Computed values

PBEsol predicts that trigonal PbMn<sub>2</sub>Cl<sub>6</sub> [P-31m] (-2% uniaxial strain parallel to [0001]) has a largest on-site spin moment of 4.401 μB, an E<sub>MAE</sub> (easy axis > 0) of -0.038 meV per atom, a K<sub>u</sub> of -0.249 MJ/m³, an orbital part of the moment on the most strongly magnetic element of 0.005 μB, an energy difference ΔE with respect to the unstrained lattice of 0.934 meV per atom and a longitudinal stress in uniaxial tension (+) or compression (−) of -0.545 GPa. HSE06 predicts that tetragonal nickel niobate [P-42<sub>1</sub>m] has a largest on-site spin moment of 1.727 μB and an E − E(Cmmm ordering) of -36.94 meV per atom. HSE06 gives tetragonal H<sub>4</sub>Pb<sub>2</sub>CuO<sub>4</sub>I<sub>2</sub> [P4mm] a largest on-site spin moment of 0.730 μB and a median energy of optical transitions of 8.326 eV. PBEsol+U gives rhombohedral MgNiSn<sub>2</sub>O<sub>6</sub> [R3] (ferromagnetic) a largest on-site spin moment of 1.761 μB. GAM gives tetragonal gadolinium oxychloride [P4/nmm] (-1.5% uniaxial strain parallel to [001]) a largest on-site spin moment of 6.741 μB, an energy difference ΔE with respect to the unstrained lattice of 0.704 meV per atom and a longitudinal stress in uniaxial tension (+) or compression (−) of -0.570 GPa. LDA gives trigonal TlNiInF<sub>6</sub> [P312] a largest on-site spin moment of 1.623 μB. PBEsol gives cubic TaCoSi [F-43m] (constrained to the WCoSi lattice) a largest on-site spin moment of 0.000 μB. LDA gives tetragonal Rb<sub>2</sub>VF<sub>4</sub> [I4/mmm] (all spins aligned parallel) a largest on-site spin moment of 2.623 μB. HSE06 gives Ba4NiAgO8 [Cmmm] (+2% uniaxial strain along [100]) a largest on-site spin moment of 0.141 μB. HSE06 gives rhombohedral GdCuF<sub>6</sub> [R-3m] (constrained to the LaCuF<sub>6</sub> lattice) a largest on-site spin moment of 6.851 μB. r²SCAN gives TiWAl10 [P312] (remark: doubtful) a largest on-site spin moment of 0.783 μB. optB88-vdW+U+SOC predicts that orthorhombic lanthanum ferrite [Imma] has a largest on-site spin moment of 4.392 μB and a maximum absolute local orbital moment of 0.017 μB. Measurements on LaFeO3 (orthorhombic perovskite, Pnma) find an ordered moment of 4.6 μB (for Fe). HSE06 predicts that rhombohedral RbOsF<sub>6</sub> [R-3m] has a largest on-site spin moment of 2.352 μB. HSE06 predicts that UFeS3 [Cmcm] (+1.6% uniaxial strain along [001]) has a largest on-site spin moment of 1.982 μB. rev-vdW-DF2 gives trigonal VTi<sub>2</sub>Pt<sub>2</sub>S<sub>10</sub> [P-3m1] (constrained to the VSn<sub>2</sub>Pt<sub>2</sub>S<sub>10</sub> lattice) a largest on-site spin moment of 1.198 μB. r²SCAN gives VSn4 [I-42m] (-1% uniaxial strain along [100]) (remark: doubtful) a largest on-site spin moment of 1.937 μB. LDA+U gives V3PO7 [R3m] (spins up-up-down) a largest on-site spin moment of 1.446 μB and a relative energy (FM start = 0) of 35.03 meV per V atom. HSE06+D3(BJ) predicts that triclinic C<sub>14</sub>H<sub>16</sub>Cu<sub>2</sub>N<sub>8</sub>S<sub>4</sub> [P-1] (1.5 GPa) has a largest on-site spin moment of 0.592 μB. r²SCAN gives HgMn2GeO6 [R3] a largest on-site spin moment of 4.459 μB. AM05 predicts that RuCo3GeSi3 [R3] (remark: doubtful: the smearing may have much effect on the result) has a largest on-site spin moment of 0.002 μB. N12 predicts that orthorhombic nickel molybdate [Cmcm] (moments alternating up-down-up-down) has a largest on-site spin moment of 1.460 μB and a relative energy E<sub>rel</sub> (ferromagnetic start = 0) of -21.79 meV per Ni atom. Experiment gives NiMoO4 (C2/m) an ordered moment of 1.45 μB (for Ni, 1.5 K, neutron powder diffraction). HSE06 gives Ca2RhZnO6 [C2/m] a largest on-site spin moment of 1.596 μB. HSE06 gives rhombohedral Sc<sub>2</sub>Fe<sub>3</sub>Ir [R-3m] (all spins aligned parallel) a largest on-site spin moment of 2.868 μB. HSE06 predicts that β-cobalt tetraborate (ferromagnetic) has a largest on-site spin moment of 2.744 μB.